Crystal; Space group; Case; Functional; Remark; net spin moment [μB per atom]; experiment
Hf5MoCo4; P4/mmm; +3% shear strain between [100] and [001]; r2SCAN+rVV10; -; 0.3; -
Hf2MnCo3; R-3m, rhombohedral; (0001) in-plane biaxial strain of -1.5%; WC; -; 0.4; -
Cr5Co; Cmmm, orthorhombic; -; DFT-PBEsol; not the ground state; 0.4; -
Ni3In; P63/mmc; at 8 GPa; hybrid DFT (HSE06); -; 0.4; -
DyCo3B2; P6/mmm; -; DFT-PBEsol; -; 0.9; saturation moment per atom 1.573 μB (magnetization at 4.2 K up to 7 T)
Sn2MnReO6; Fm-3m, cubic; constrained to the Pb2MnReO6 lattice; r2SCAN-L; -; 0.5; -
Fe4Co4SiGe3; Cc, monoclinic; -; hybrid DFT (HSE06); -; 1.3; -
ZrCrP; Pnma; -; hybrid DFT (HSE06); -; 0.0; -
InMnGaF6; P312, trigonal; -; B3LYP; -; 0.6; -
Mn2TiS4; Cm, monoclinic; (001) plane strained biaxially by +1.6%, remaining dimensions unchanged; WC; -; 1.3; -
Ni3Pt4Cu; P4/mmm, tetragonal; -; DFT (LDA); -; 0.3; -
CaFeSn; P4/nmm, tetragonal; -; MS-PBEl; -; 0.9; -